[PBE] LaPb3 in Pm-3m: V/N = 31.6 A^3/atom [experimental value: volume = 29.52 Å³/atom (diffraction)]
[AM05] tetrataenite (FeNi), (001) plane strained biaxially by +1%: V/N = 10.8 A^3/atom [experimental value: unstrained FeNi (P4/mmm): volume = 11.49 Å³/atom (diffraction)]
[RPBE] Sc2YAlO6 in R3: V/N = 11.8 A^3/atom
[PBE] Ga2NP in P3m1: V/N = 16.1 A^3/atom